DFT results

Cs2AgAuCl2Br4 in I4/mmm, (100) surface, 7.5 Å film by HSEsol -> ionization potential (IP) 7.08 eV
GeTi in Cmcm, orthorhombic by r2SCAN -> E<sub>f</sub> -0.63 eV atom⁻¹
As<sub>7</sub>Pb<sub>2</sub>Sb<sub>7</sub>Y<sub>12</sub> in P-1, triclinic, near configuration by HSE06 (remark: doubtful: it includes the strain energy of another functional's geometry) -> E<sub>int</sub> of the pair (< 0 for attraction) 0.003 eV
HfMoO<sub>4</sub> in I4<sub>1</sub>/amd, tetragonal, substitutional Cr on the Mo site, sublattice concentration 1/4 by r2SCAN+rVV10 -> cell spin magnetic moment 8 μB, highest spin magnetic moment among all atomic sites 2.266 μB
Ba2AgO4 in I4/mmm, (001) surface, 6.4 Å film by LDA -> density of states N(E) averaged over approximately E<sub>F</sub> ± 0.2 eV 0.735 states/eV per atom
Pb₆SSeTe₄ in P1, substitutional Sn on the Pb site (next to 2 S and 4 Te), 1 of 18 replaced by BLYP (remark: doubtful: it includes the strain energy of another functional's geometry) -> substitution energy E<sub>sub</sub> 0.43 eV
MgRh<sub>2</sub> in P6<sub>3</sub>/mmc, hexagonal, (10-10) slab, d<sub>slab</sub> = 4.4 Å by rev-vdW-DF2 -> density of states N(E) averaged over approximately E<sub>F</sub> ± 0.2 eV 1.054 states/eV per atom
CaZn<sub>11</sub> in I4<sub>1</sub>/amd, tetragonal, substitutional Cd on the Zn site (site 1 of 3), sublattice concentration 1/22 by r2SCAN -> a 10.58 Å, c-axis length 6.764 Å, average distance from the dopant site to its 12 nearest neighbors 2.870 Å, relative change in volume per atom 1.829 %
CoSi<sub>2</sub>Zr<sub>6</sub> in P31m, trigonal, neutral interstitial O atom, 27-atom simulation cell by OFR2 -> density of states N(E) averaged over approximately E<sub>F</sub> ± 0.4 eV 0.926 states/eV per atom
Al<sub>2</sub>InN<sub>4</sub>Y in P3m1, trigonal, substitutional Ti on the Al site (site 1 of 2), +3% biaxial strain in the (0001) plane (indexed on the ordered cell), 1 in 8 by RS-DDH -> calculated ε(lowest unoccupied) − ε(highest occupied) 0.000 eV
PbPd<sub>4</sub>Sc<sub>4</sub>Sn in P4/m, tetragonal by rVV10 -> density of states N(E) averaged over approximately E<sub>F</sub> ± 0.4 eV 0.537 states/eV per atom
TaPtAl in F-43m, neutral Pt-on-Ta antisite, 24-atom cell, from the pure elements by PBEsol -> defect formation enthalpy ΔH<sub>f</sub> 2.40 eV
AgCdGaTe<sub>3</sub> in Cc, monoclinic by HSE06 -> average distance between Te and its 4 nearest neighbours 2.764 Å
GeRhRuTa, (100) surface slab, ≈8 Å thick, Rh → Ir substitution at the outermost Rh sites by vdW-DF-C09 -> density of states N(E) averaged over approximately E<sub>F</sub> ± 0.2 eV 0.614 states/eV per atom
FeBiO4 in Cmmm, neutral O interstitial, 24-atom cell by HSE12 (remark: doubtful: the cells may be in different spin or electronic states, so their differences needn't come from the stated change) -> cell spin magnetic moment 16 μB
CaPtSn in P-62m, hexagonal, (10-10) slab, d<sub>slab</sub> = 6.4 Å by SG4 (remark: doubtful: it includes the strain energy of another functional's geometry) -> surface energy per unit area 1.03 J m-2
Pd<sub>6</sub>S in P-31c, trigonal, substitutional Sn on the Pd site, sublattice concentration 1/36 by HSE06 -> density of states N(E) averaged over approximately E<sub>F</sub> ± 0.4 eV 0.376 states/eV per atom
AlB2-type zirconium boride in P6/mmm, hexagonal by HISS -> density of states N(E) averaged over approximately E<sub>F</sub> ± 0.4 eV 0.086 states/eV per atom
C<sub>4</sub>Nb<sub>5</sub>TaV<sub>2</sub> in Pm, monoclinic, neutral Ta-on-Nb antisite defect (site 1 of 5), 24-atom simulation cell by PBEsol -> density of states N(E) averaged over approximately E<sub>F</sub> ± 0.4 eV 0.476 states/eV per atom
ordered Cd<sub>0.2</sub>Zn<sub>0.8</sub>Te in Cm, monoclinic, (010) slab, d<sub>slab</sub> = 8.7 Å by PBEsol -> surface energy per unit area 0.30 J m-2
AlNbTi in P6<sub>3</sub>/mmc, hexagonal, (11-20) slab, d<sub>slab</sub> = 9.2 Å by r2SCAN -> surface energy per unit area 2.27 J m-2
TiAg2Cu3Al4 in Cm, neutral Ag vacancy (11-fold site), 30-atom cell, from the pure elements by PET-OMat-S (machine-learned potential) -> defect formation enthalpy ΔH<sub>f</sub> 0.55 eV
HfIr<sub>8</sub> in I4/mmm, tetragonal, (110) slab, d<sub>slab</sub> = 11.6 Å by SevenNet-l3i5 (machine-learned potential) -> surface energy per unit area 2.25 J m-2
beta-copper divanadate in C2/c, monoclinic by MACE-MPA-0 (machine-learned potential) (remark: not the ground state) -> cell volume per atom 14.4 Å³/atom; vs expt.: volume 13.30 Å³/atom (diffraction)